First-principles data

Task: estimate the optPBE-vdW result for zeta′-SnAu5 (remark: doubtful: it includes the strain energy of another functional's geometry).
Answer: formation energy 0.00 eV/atom
When it is measured, the formation enthalpy is -34.8 kJ/mol, or -0.0601 eV/atom (ζ′, hcp).

Task: estimate the DFT-r2SCAN result for Ru4YAs6P6 (R-3).
Answer: formation energy -0.58 eV/atom

Q: What does DFT-HSE06 give for ordered Ba0.2Ca0.8Te0.4Se0.6 (Cm)?
A: The formation energy is -2.04 eV/atom.

Q: What does SevenNet-0 (machine-learned potential) give for Al7TiO12 (P1)?
A: The formation energy is -2.92 eV/atom.

Q: What does DFT-HSE06 give for Al2AgMn (P4/mmm) (remark: doubtful: it includes the strain energy of another functional's geometry)?
A: The formation energy is -0.09 eV/atom.

Task: estimate the MACE-MPA-0 (machine-learned potential) result for Ni3PtFeMn (P4mm).
Answer: formation energy -0.05 eV/atom

Task: estimate the HSE06+D3(BJ) result for a two-dimensional crystal of BiSbSeTe2 (R-3m) (1 layer) (remark: doubtful: it includes the strain energy of another functional's geometry).
Answer: formation energy -0.13 eV/atom

Q: What does DFT-HSE06 give for ZrMgO3 (R-3)?
A: The formation energy is -3.21 eV/atom.

Task: estimate the MS0 result for NiBaSb (P213) (remark: doubtful: it includes the strain energy of another functional's geometry).
Answer: formation energy -0.64 eV/atom

Q: What does r2SCAN+SOC give for AuSc2Mg (P4/mmm)?
A: The formation energy is -0.51 eV/atom.

Q: What does DFT-PBEsol give for AuYO2 (R-3m)?
A: The formation energy is -2.27 eV/atom.

Q: What does WC give for Au8In2SnPbSb4 (Cmmm) (remark: doubtful: it includes the strain energy of another functional's geometry)?
A: The formation energy is 0.04 eV/atom.

Q: What does PET-OMAD-S (machine-learned potential) give for a two-dimensional crystal of Nb2SnPtS8 (Pm) (1 layer) (remark: doubtful: it includes the strain energy of another functional's geometry)?
A: The formation energy is -0.71 eV/atom.

Q: What does DFT-PBEsol give for IrRuSrSi2 (I-4m2)?
A: The formation energy is -0.81 eV/atom.

Q: What does DFT-HSE06 give for Ga2GeSe (I-42d)?
A: The formation energy is -0.35 eV/atom.

Task: estimate the PET-OMat-S (machine-learned potential) result for Ga2Al2TeSe5 (P1).
Answer: formation energy -0.65 eV/atom

Q: What does DFT-PBEsol give for ordered Mg0.5Zn0.5Pd (P4/mmm)?
A: The formation energy is -0.64 eV/atom.

Q: What does mBEEF give for BeK2Rb2As2 (R-3m) (remark: doubtful: it includes the strain energy of another functional's geometry)?
A: The formation energy is -0.52 eV/atom.

Q: What does DFT-r2SCAN give for ordered Al0.25Ga1.75GeO5 (P2)?
A: The formation energy is -2.10 eV/atom.

Q: What does MACE-MPA-0 (machine-learned potential) give for CuNi2Te2S4 (Cm) (remark: doubtful: it includes the strain energy of another functional's geometry)?
A: The formation energy is -0.11 eV/atom.

Q: What does MS-B86bl give for MoCu2Cl6 (R-3) (remark: doubtful: it includes the strain energy of another functional's geometry)?
A: The formation energy is -0.52 eV/atom.

Task: estimate the DFT-HSE06 result for PdIrTa10 (P-1).
Answer: formation energy -0.27 eV/atom

Q: What does DFT-r2SCAN give for ZnNiTi4 (P4/mmm)?
A: The formation energy is -0.25 eV/atom.

Task: estimate the DFT (LDA) result for L12 Rh3Sc (remark: doubtful: it includes the strain energy of another functional's geometry).
Answer: formation energy -0.62 eV/atom
As measured, it has a formation enthalpy of -206.8 kJ/mol (powder, direct synthesis calorimetry).